Simulation summary

With DFT (PBEsol), we obtain for ZnLi3Co8Ge4 [I4/mmm] a heat of formation of -0.09 eV per atom. Calculations on GaRhV6 [Pm-3] (biaxially strained by -0.75% in the (110) plane) with PET-OMAD-S (machine-learned potential) yield a total energy per atom referenced to zero strain of 1.324 meV atom⁻¹ and a ⟨σ_∥⟩ (tension positive) of -2.200 GPa. Calculations on CrTiP [P-62m] (biaxially strained by +0.8% in the (0001) plane) with MS-B86bl yield a V/N of 12.8 Å^3/atom. When unstrained CrTiP (P-62m) is measured, the volume is 12.96 Å³/atom (diffraction). Calculations on In2Al2P3Sb [R3m] (-1% biaxial strain in the (11-20) plane) with MACE-MPA-0 (machine-learned potential) yield a V/N of 25.1 Å^3/atom.